Within rSCAN, Zr2CN (P4/mmm, No. 123) (remark: doubtful: it includes the strain energy of another functional's geometry) is found to have an enthalpy of mixing ΔH_mix from the Fm-3m end members ZrN and ZrC of -54.17 meV atom⁻¹.
a (110)-oriented Pt2Mo-type Ni2Mo surface (6.3 Å film) was studied in DFT (PBE), where its average DOS within approximately ±0.2 eV of the Fermi level equals 0.868 states/eV per atom.
a (11-20)-oriented ordered MgS0.5Se0.5 surface (P3m1, No. 156) (4.1 Å film) was studied in DFT (PBEsol), where its electron affinity equals 3.0 eV.
a (010)-oriented ordered ZnS0.5Se0.5 surface (Pmc21, No. 26) (6.8 Å film) was studied in DFT-LDA, where its surface formation energy equals 0.5 J m-2.
laurionite-type HPbOBr was studied in r2SCAN meta-GGA, where its unit-cell edge length a equals 7.433 angstrom, its b lattice parameter equals 4.105 angstrom and its c lattice constant equals 10.08 angstrom. When HPbOBr (Pnma) is measured, a = 7.384, b = 4.089, c = 10.01 Å (Guinier powder X-ray diffraction, on the paper's own axes).
a (100)-oriented Li3Cl2I surface (I4/mmm, No. 139) (11.6 Å film) was studied in LAK, where its ionization potential equals 5.3 eV.
A (100) slab of stishovite (silica) (14.7 Å film) was studied in HSE06@PBE, where its computed VBM–CBM gap equals 6.7 eV. Experimentally, bulk SiO2 (P42/mnm) has an optical gap of 8.75 eV (single crystal, 290 K, optical absorption threshold).
Within r2SCAN meta-GGA, a neutral Rh vacancy in LiRhAl2 (Fm-3m) (32-atom cell) is found to have an average DOS within approximately ±0.4 eV of the Fermi level of 0.339 states/eV per atom.
LuYIr6B3C (P-6m2) was studied in RPBE (remark: doubtful: the cell and its end members may not have kept one structure), where its enthalpy of mixing ΔH_mix from the P6/mmm end members LuYIr6B4 and LuYIr6C4 equals -6.361 meV atom⁻¹.
A (0001) film of Sb (about 7 Å thick) was studied in PW91 (remark: doubtful), where its average DOS within approximately ±0.2 eV of the Fermi level equals 0.077 states/eV per atom.
Within DFT (PBE), a (11-20)-oriented Ni2H surface (R-3m, No. 166) (3.8 Å film) is found to have a magnetic moment per atom of 0.4 Bohr magnetons per atom.
Within PBE+D3(BJ), Sn4VS10 (C2/m, No. 12) is found to have a largest local spin magnetic moment μ_spin of 0.906 μB.